{"formula": "Mg3Zr4", "sg": "P63/m", "case": "Sn dopant on a Mg site, 1/12 substitution", "xc": "DFT (r2SCAN)", "lattice parameter a [Å]": 8.543, "c [Å]": 5.018, "average distance from the impurity site to the 12 nearest atoms [Å]": 3.164, "relative variation of the volume per atom [%]": -0.287}
{"formula": "MgSe", "sg": "R3m", "xc": "HISS", "calculated widest gap in the density of states around E_F [eV]": 4.118, "calculated HOMO-LUMO energy gap ΔE_HL [eV]": 4.118, "measured": "MgSe (zinc blende, F-43m): band gap = 4.05 eV (300 K)"}
{"formula": "rhombohedral graphite (carbon)", "case": "P substitutional, 1/64 substitution", "xc": "hybrid DFT (HSE06)", "remark": "doubtful: it includes the strain energy of another functional's geometry", "substitutional energy [eV]": 3.36}
{"formula": "Rb5H3Cl2", "sg": "C2/m", "xc": "vdW-DF-cx", "remark": "doubtful: it includes the strain energy of another functional's geometry", "E_form [eV atom⁻¹]": -1.13}
{"formula": "AgZn4(001)", "sg": "Immm", "case": "20.4 Å slab", "xc": "DFT (PBEsol)", "D(E) averaged from about 0.2 eV below to about 0.2 eV above E_F [states/eV per atom]": 0.340}
{"formula": "ZrCd(001)", "sg": "P4/nmm", "case": "8.9 Å slab", "xc": "v2-sregTM", "D(E) averaged from about 0.2 eV below to about 0.2 eV above E_F [states/eV per atom]": 1.482}
{"formula": "Ca2PtPd(110)", "sg": "Fm-3m", "case": "9.7 Å slab", "xc": "optB88-vdW", "calculated E_gap [eV]": 0.00}
{"formula": "Fe3Al2", "sg": "Fdd2", "case": "(100) surface, 8.6 Å film", "xc": "hybrid DFT (HSE06)", "remark": "doubtful: the cells may differ in a second way, such as a distortion that only some of them made, so their differences needn't come from the stated change", "work function φ [eV]": 4.75}
{"formula": "Ba2GeAs2", "sg": "P21/c", "case": "Si dopant on an As site (site 2 of 2), 1/16 substitution", "xc": "r2SCAN+D3(BJ)-ATM", "remark": "doubtful: it includes the strain energy of another functional's geometry", "substitutional energy [eV]": 2.20}
{"formula": "KReBr6", "sg": "R-3", "case": "Ru dopant on a Re site, 1/4 substitution", "xc": "HSEsol", "remark": "doubtful", "net magnetic moment of the simulation cell (spin only) [μ_B]": 4.996, "highest spin magnetic moment among all atomic sites [μ_B]": 1.768}
{"formula": "KSbP2O8", "sg": "R-3", "case": "As dopant on an O site (4-fold site), 1/32 substitution", "xc": "DFT (PBEsol)", "substitutional energy [eV]": 5.88}
{"formula": "V3Mo4(100)", "sg": "I4/mmm", "case": "7.6 Å slab", "xc": "DFT-LDA", "work function φ [eV]": 4.28}
{"formula": "Zn6S3Se2Te", "sg": "Cm", "case": "Sb substituting for S (site 2 of 3), 1 in 9", "xc": "r2SCAN+D3(BJ)", "net magnetic moment of the simulation cell (spin only) [μ_B]": 0.940, "highest spin magnetic moment among all atomic sites [μ_B]": 0.227}
{"formula": "HfFeNiSi2", "sg": "I-4m2", "xc": "DFT (r2SCAN)", "cell volume per atom [Å³/atom]": 13.3}
{"formula": "silver antimony disulfide", "sg": "P2/c", "xc": "hybrid DFT (HSE06)", "cell volume per atom [Å³/atom]": 22.4, "measured": "AgSbS2 (C2/c): volume = 23.17 Å³/atom (diffraction)"}
{"formula": "Ca3RhCu(001)", "sg": "Pmmn", "case": "6.5 Å slab", "xc": "DFT (r2SCAN)", "specific surface energy [J m⁻²]": 0.58}